Within r2SCAN, hexagonal Hf<sub>3</sub>Nb<sub>2</sub>Ga<sub>3</sub>B in P6<sub>3</sub>/mcm is found to have a density of 10.41 g/cm3, a crystal binding energy relative to isolated atoms of 5.80 eV per atom and a density of states at the Fermi level of 0.717 per eV per atom. Within PBE, hexagonal HfNiGa in P-62m is found to have a V/N of 16 A^3/atom. Within HSE06, tetragonal BaBiCuS<sub>3</sub> in P4/nmm is found to have a calculated smallest direct gap of 0.78 eV. cubic MnRu<sub>4</sub>Si<sub>3</sub> in Im-3m was studied in PBE, where its density equals 8.89 g/cm3, its formation energy with respect to competing phases equals -8 meV/atom, its crystal binding energy relative to isolated atoms equals 6.13 eV per atom and its density of states at the Fermi level equals 0.20 per eV per atom. Rb2AuInI6 in C2/m was studied in r2SCAN+rVV10, where its density equals 5.06 g/cm3, its formation energy with respect to competing phases equals 57 meV/atom and its crystal binding energy relative to isolated atoms equals 2.57 eV per atom. LiSc2SbTe2 in P-3m1 was studied in r2SCAN, where its total magnetic moment per atom equals 0.0 μB per atom. orthorhombic Na<sub>5</sub>InO<sub>4</sub> in P2<sub>1</sub>2<sub>1</sub>2 was studied in r2SCAN, where its density equals 3.37 g/cm3 and its crystal binding energy relative to isolated atoms equals 3.45 eV per atom. orthorhombic Li<sub>7</sub>V<sub>2</sub>O<sub>2</sub>Cl<sub>9</sub> in Immm was studied in r2SCAN+U+rVV10, where its largest site-resolved magnetic moment equals 1.50 μB, its magnetic polarization J equals 0.00 T and its magnetic energy difference ΔE = E<sub>other</sub> − E<sub>FM</sub> (lowest-energy other order) equals -4 meV per magnetic atom. Within HSE06, Na2TiO2S in C2/c is found to have a calculated energy gap of 3.9 eV. Within r2SCAN+rVV10, rhombohedral KLuO<sub>2</sub> in R-3m is found to have a heat of formation of -3.1 eV per atom. Measurements on Ca(N3)2 (Fddd) find a formation enthalpy of 46.15 kJ/mol (thermochemical measurement). Within r2SCAN, triclinic Ca(N<sub>3</sub>)<sub>2</sub> in P-1 is found to have a heat of formation of -0.1 eV per atom. cubic Co<sub>8</sub>H in Fm-3m (transition: Curie) was studied in PBE force theorem, Monte Carlo, where its T<sub>C</sub> from force-theorem J<sub>ij</sub> equals 1229 K. Experimentally, NaCd4P3 (R-3m) has a band gap of 1.0 eV (nanostructure, diffuse reflectance). Within HSE06, rhombohedral NaCd<sub>4</sub>P<sub>3</sub> in R-3m is found to have a calculated energy gap of 0.7 eV. Within r2SCAN+rVV10, orthorhombic CsNaAu<sub>2</sub>S<sub>2</sub> in Cmme is found to have a total magnetic moment per atom of 0.0 μB per atom. orthorhombic Th<sub>2</sub>OsSi<sub>3</sub> in Imm2 was studied in r2SCAN, where its density equals 9.87 g/cm3, its formation energy with respect to competing phases equals 20 meV/atom, its crystal binding energy relative to isolated atoms equals 6.41 eV per atom and its density of states at the Fermi level equals 0.47 per eV per atom. tetragonal Rb<sub>3</sub>VF<sub>5</sub> in P4/mmm (double counting: following, kelvin: 600) was studied in PBEsol+DMFT at 600 K, paramagnetic, where its paramagnetic DMFT band gap equals 4.2 eV, its largest dynamically screened local magnetic moment along a single axis in the paramagnetic phase (DMFT) equals 3.0 μB and its maximum instantaneous local moment along a single axis (DMFT) equals 3.01 μB. Within PBE, hexagonal HfIr<sub>2</sub>Be<sub>3</sub> in P6/mmm is found to have a bulk modulus B of 190 GPa. cubic La<sub>3</sub>GaBr<sub>3</sub> in Pm-3m was studied in r2SCAN+rVV10, where its bulk modulus B equals 49 GPa. Within r2SCAN, LiCrSi<sub>2</sub>O<sub>6</sub> pyroxene in C2/c is found to have a bulk modulus B of 136 GPa. Measurements on Hf2Pd (I4/mmm) find a volume of 19.48 Å³/atom (diffraction). Within PBE, tetragonal Hf<sub>2</sub>Pd in I4/mmm is found to have a V/N of 20 A^3/atom. Within r2SCAN, hexagonal TiTcSi in P-62m is found to have a V/N of 14 A^3/atom. Sr2CdWO6 in R-3 was studied in r2SCAN, where its density equals 6.89 g/cm3 and its crystal binding energy relative to isolated atoms equals 5.59 eV per atom. NaLi3(SO4)2 in C2/m was studied in HSE06, where its calculated smallest direct gap equals 8.20 eV and its density equals 2.63 g/cm3. monoclinic HgAuBr<sub>3</sub> in Cc was studied in r2SCAN+rVV10, where its shear elastic modulus equals 5 GPa and its Young's modulus equals 13 GPa. Within HSE06, rhombohedral KIrSe<sub>2</sub> in R-3m is found to have a calculated energy gap of 2.0 eV. orthorhombic NaAuS in Cmme was studied in r2SCAN+rVV10, where its heat of formation equals -0.7 eV per atom. Within PBE, monoclinic Mn<sub>2</sub>Al<sub>3</sub>Si in C2 is found to have a V/N of 13 A^3/atom. tetragonal Y<sub>2</sub>Mo<sub>2</sub>O<sub>5</sub> in P4<sub>2</sub>/m was studied in r2SCAN+U, where its total magnetic moment per atom equals 0.0 μB per atom. Within r2SCAN+rVV10, orthorhombic K<sub>3</sub>Au<sub>3</sub>Bi<sub>2</sub> in Cmce is found to have a density of 6.98 g/cm3, a formation energy with respect to competing phases of 47 meV/atom and a crystal binding energy relative to isolated atoms of 2.77 eV per atom. monoclinic MgNiGe<sub>2</sub>O<sub>6</sub> in C2/c was studied in r2SCAN+U, where its heat of formation equals -2.1 eV per atom. Li3Rh2Si2 in I-43m was studied in r2SCAN, where its V/N equals 14 A^3/atom. Within r2SCAN, orthorhombic BaPbHgF<sub>6</sub> in Imm2 is found to have a density of 7.14 g/cm3, a formation energy with respect to competing phases of 18 meV/atom and a crystal binding energy relative to isolated atoms of 3.95 eV per atom.